First-principles data

Ca2LiPSe in P4/mmm, #123, (001) biaxial strain, ε = -1.5% / DFT-r2SCAN (remark: without LO-TO splitting) / highest phonon wavenumber at q = 0 (without LO–TO splitting) 708 cm⁻¹
AlInSb2 in P-4m2, #115, (001) biaxial strain, ε = +2% / DFT-r2SCAN / εzz (z normal to the (001) plane) -2.068 %
AlMg2In3Y3La3 in Imm2, #44 / MACE-MPA-0 (machine-learned potential) / G_Hill 22.73 GPa / E_VRH 59.22 GPa / Poisson's ratio νH in the Hill approximation 0.303 / longitudinal sound speed in the polycrystalline material 3.865 km s⁻¹ / polycrystalline transverse sound velocity 2.056 km s⁻¹ / Debye temperature from elastic constants 224.2 K
ZnRh2Nb in P4/mmm, #123 / DFT-r2SCAN / mean density of states in a window of roughly ±0.2 eV centred on EF 0.761 states/eV per atom / average electron speed at the Fermi level 4.949 10⁵ m/s / direction-averaged ωp 6.465 eV / intraband plasma frequency ωp (E ∥ ab) 6.392 eV / c-axis unscreened plasma energy 6.609 eV / ρ × λ (directional average) 6.764 10⁻¹⁶ Ω m²
Li2TeIBr5 in Cm, #8 / PET-OMat-S+D3(BJ) (machine-learned potential) / volume 28.5 Å³ per atom
SnHgK2Se4 in I-42m, #121, pressurized to 1 GPa / DFT-PBEsol / volume 26.7 Å³ per atom; vs experimental value: SnHgK2Se4 (I-42m) at ambient pressure: volume = 28.27 Å³/atom (diffraction)
ZnTa4GeC2 in P-6m2, #187 / TM / mean density of states in a window of roughly ±0.2 eV centred on EF 0.424 states/eV per atom
AlGa3Se6 in P1, on the lattice of AlGa3S6 / DFT-r2SCAN (remark: without LO-TO splitting) / highest phonon wavenumber at q = 0 (without LO–TO splitting) 433 cm⁻¹
Ruddlesden-Popper Fe2Sr3O6 / DFT-HSE06 (remark: not the ground state) / max. atomic spin moment ms 3.984 Bohr magnetons
MgPb4S5 in R3m / DFT-PBEsol / lowest ω_opt(Γ) (< 0 if imaginary) -25.65 cm⁻¹
TiSrF5 in C2/c, #15, pressurized to 4.5 GPa / r2SCANh / volume 13.1 Å³ per atom
CuAuPd2 in P4/mmm, #123 / DFT (LDA) / mean density of states in a window of roughly ±0.2 eV centred on EF 0.799 states/eV per atom / average electron speed at the Fermi level 4.043 10⁵ m/s
K3RbMg4Bi4 in I4mm / DFT-r2SCAN / E_f -0.62 eV per atom
K4SiCN4 in C2/m, #12 / DFT-r2SCAN / lattice parameter a 12.12 Å / cell length b 5.773 Å / c 5.752 Å / density ρ 2.097 g/cm3 / mean nearest-neighbour (NN) spacing 1.953 Å / β angle of the conventional unit cell 96.56 °
Ga2PN in P4/mmm / HISS / computed band gap 0.00 eV
Bi3YO4Se2 in Amm2, #38 / DFT-r2SCAN / volume 18.3 Å³ per atom